Computed values

formula	space group	method	V/N [Å^3/atom]	experiment
omega-zirconium	-	r2SCAN	23	Zr (Im-3m): volume = 23.72 Å³/atom (diffraction)
orthorhombic Au2La4N	#64	r2SCAN	28	-
tetragonal PtIrMgSc	#99	r2SCAN	16	-
tetragonal Ni3CoLa2Ge4	#115	r2SCAN	17	-
Ag7CrF12	R-3	r2SCAN+U	15	-
monoclinic AgCu7	#12	r2SCAN	12	-
tetragonal Sn4IrLi	#140	r2SCAN	21	volume = 20.21 Å³/atom (diffraction)
monoclinic Al2MnI4Br4	#12	r2SCAN+U+rVV10	35	-
C8H6N6NiZn	C2/c	r2SCAN+rVV10	13	volume = 13.96 Å³/atom (291 K, diffraction)
hexagonal Mg4Sc5	#193	r2SCAN	24	-
orthorhombic IrNiLa2	#38	r2SCAN	23	-
hexagonal HfSc2B6	#191	r2SCAN	10	-
hexagonal Zr4AlN2S	#187	r2SCAN	16	-
rhombohedral InAuK2I6	#146	r2SCAN+rVV10	39	-
triclinic WKF6	#2	r2SCAN+U	15	-
rhombohedral NpBi3Tl3Se8	#166	r2SCAN+rVV10	31	-